Computed values

ZnS (P63/mmc); PBE; average volume per atom: 16.8 Å³ per atom; vs experimental value: ZnS (8-layer polytype, P63mc): volume = 19.71 Å³/atom (diffraction)
orthorhombic K1 La1 O6 Zr2 (Amm2, #38); MACE-MPA-0 (machine-learned potential); average volume per atom: 14.7 Å³ per atom
zinc-blende SiGe (F-43m); LDA; average volume per atom: 20.8 Å³ per atom
Cr3Fe3Sn2 (Amm2); PBEsol; average volume per atom: 13.5 Å³ per atom